At the HISS level, monoclinic Ca4Au2SbP in No. 10 (remark: doubtful: the gap is so narrow that the bands may be crossed or inverted) shows a theoretical energy gap of 0.12 eV.
According to TM, L10 PtMn (biaxially strained by +2.25% in the (110) plane, cell otherwise fixed) has a theoretical energy gap of 0.00 eV. Experimentally, unstrained PtMn (P4/mmm) has a band gap of 0 eV (metallic, no gap).
At the PBEsol level, monoclinic MgZn3SeSTe2 in No. 6 shows a bulk modulus B0 of 53 GPa.
At the HSE06 level, triclinic zinc monoantimonide (ZnSb) in No. 2 shows a theoretical energy gap of 0.00 eV. When ZnSb (Pbca) is measured, the band gap is 0.56 eV (298 K, from conductivity slope or optical absorption edge, not stated which).
According to PBEsol, cubic CuAlSn in No. 216 has a softest optical mode frequency at q = 0 (negative if unstable) of 179.4 1/cm, an electron-phonon coupling constant λ of 0.318 and an average distance an electron travels between collisions at 300 K of 15.87 nm.
According to PET-OMAD-S (machine-learned potential), monoclinic Mg2Zn2STe2Se in No. 6 (in the Cd2Zn2STe2Se lattice) (remark: without LO-TO splitting) has a highest phonon wavenumber at q = 0 (without LO–TO splitting) of 303 1/cm.
According to LDA, Ba2MgCdGa6 in C222 has an atomic volume of 22.2 Å3/atom.
According to rev-vdW-DF2, rhombohedral CaIn2PbBr6 in No. 146 has a hole effective mass (harmonic mean over directions) of 2.412 m₀.
At the PBEsol level, hexagonal Ti4SiC2As in No. 187 shows an atomic volume of 12.8 Å3/atom.
According to LDA (VWN), hexagonal TiZnAl in No. 187 (in the TiZnGa lattice) has an electronic density of states near the Fermi level (within about 0.2 eV) of 0.465 states/eV per atom and an avg. Fermi velocity vF of 3.484 10⁵ m/s.
At the r2SCAN level, tetragonal InAlN2 in No. 122 (under uniaxial strain of -0.5% in the [001] direction) shows an atomic volume of 12.7 Å3/atom.
According to HSE06, CaFe2HfO6 in R3 (remark: not the ground state) has a formation enthalpy of -2.53 eV per atom.
At the SevenNet-l3i5 (machine-learned potential) level, trigonal LaLuCN2O2 in No. 156 (remark: without LO-TO splitting) shows a highest phonon wavenumber at q = 0 (without LO–TO splitting) of 2173 1/cm.
According to LDA, tetragonal Ga5PSb4 in No. 82 has an atomic volume of 25.9 Å3/atom.
According to LDA, orthorhombic Sc2Se2Te in No. 71 has an atomic volume of 24.9 Å3/atom.
At the LDA+SOC level, tetragonal cobalt distannide (CoSn2) in No. 140 (under uniaxial strain of +3% in the [110] direction) shows an electronic density of states near the Fermi level (within about 0.2 eV) of 0.521 states/eV per atom.